Simulation summary

[MACE-MPA-0 (machine-learned potential)] MoPd2NiGe2 (P-4m2, tetragonal): lowest zone-center optical phonon frequency (negative if imaginary) = 60.44 cm^-1
[DFT-PBE] β-Y2Si2O7 (C2/m), +3.38% shear strain between [010] and [100]: orientationally averaged effective hole mass (harmonic average) = 2.677 m₀, strain energy = 2.425 meV/atom, shear stress σ_s = 1.721 GPa
[DFT (LDA)] Co2NiAl6 (P-3m1, trigonal), same cell size and shape as Co2NiSi6: density of states within about 0.2 eV of the Fermi energy = 0.499 states/eV per atom
[PET-OMAD-S (machine-learned potential)] NaYPb2O6 (P4/mmm), at 4 GPa: average volume per atom = 14.2 Å³ per atom
[revTPSS] monoclinic WO3 (P21/c), -0.8% uniaxial strain along [001] (remark: doubtful: the cells may differ in a second way, such as a distortion that only some of them made, so their differences needn't come from the stated change): orientationally averaged effective hole mass (harmonic average) = 1.672 m₀
[rev-vdW-DF2] AlBN2 (Pmm2, orthorhombic): average volume per atom = 10.8 Å³ per atom
[DFT-r2SCAN] CsKPtCl3Br3 (R3m, rhombohedral), same cell size and shape as CsRbPtCl3Br3: theoretical VBM–CBM gap = 1.87 eV
[DFT (LDA)] rock-salt AgF, ε_[001] = -2.4%, uniaxial (remark: without LO-TO splitting): highest Γ-point phonon frequency = 259 cm^-1; vs measured: unstrained AgF (Fm-3m): zone-centre TO phonon = 176 cm⁻¹ (low temperature)
[PBE+D3(BJ)] 1T-HfSe2 (remark: without LO-TO splitting): highest Γ-point phonon frequency = 220 cm^-1
[DFT-PBEsol] B2 PdAl (Pm-3m), -1% biaxial strain in the (110) plane (remark: without LO-TO splitting): highest Γ-point phonon frequency = 260 cm^-1
[DFT-r2SCAN] Mo (Fm-3m): average volume per atom = 15.9 Å³ per atom; vs measured: Mo (Im-3m): volume = 15.59 Å³/atom (diffraction)
[DFT-PBE] ZrTaNb4N6 (P3m1, trigonal), pressure: 20 GPa: volumetric strain = -5.706 %
[DFT-PBE] LiGaSn2O6 (R3, rhombohedral) (remark: doubtful): orientationally averaged effective hole mass (harmonic average) = 2.063 m₀
[GFN1-xTB (tight binding)] AlB3N4 (Imm2, orthorhombic), pressure: 4.5 GPa (remark: doubtful): orientationally averaged effective hole mass (harmonic average) = 1.303 m₀
[HSE06@PBE] ordered Sn0.5Si0.5O2 (C2, monoclinic), -3% equibiaxial strain in (001): theoretical direct gap E_g,dir = 4.672 eV
[DFT (LDA)] CoAl2O4 (Fd-3m, cubic), ε_[110] = -2.4%, uniaxial: mass density = 4.619 g/cc, average nearest-neighbor distance ⟨d_NN⟩ = 1.893 Å, minimum distance from O to its nearest neighbors = 1.882 Å, longest O–neighbour distance in the first coordination sphere = 1.919 Å, mean strain normal to the load axis = 0.722 %; vs measured: unstrained CoAl2O4 (spinel, Fd-3m): density = 4.44 g/cm³ (X-ray density)
[PET-OMAD-S (machine-learned potential)] KLaTi2O6 (P4/mmm, tetragonal), -1% equibiaxial strain in (001): average volume per atom = 11.7 Å³ per atom
[DFT-PBEsol] Cs4Au6S5 (P31m, trigonal), ε_[0001] = +1%, uniaxial: mean strain normal to the load axis = -0.299 %
[SevenNet-l3i5 (machine-learned potential)] CdZn2In2O6 (R3m, rhombohedral): formation energy from the elements = -1.36 eV per atom
[DFT-HSE06] VWO5 (Pmn21, orthorhombic), +2.4% equibiaxial strain in (001): total magnetic moment per atom = 0.14 μB per atom
[DFT (LDA)] CuAu-ordered In0.5Ga0.5P: orientationally averaged effective hole mass (harmonic average) = 0.159 m₀
[SevenNet-0 (machine-learned potential)] Ag3CuNi2Sn2 (P-4m2, tetragonal), +0.8% equibiaxial strain in (001): strain energy = 0.370 meV/atom, average in-plane stress (tensile positive) = 0.428 GPa
[DFT-PBEsol] FeCoPdNi (Pmmm, orthorhombic), -3% equibiaxial strain in (100): average volume per atom = 11.5 Å³ per atom
[DFT (LDA)] Ga3AsSb2 (P3m1, trigonal), +1% equibiaxial strain in (0001): average volume per atom = 26.2 Å³ per atom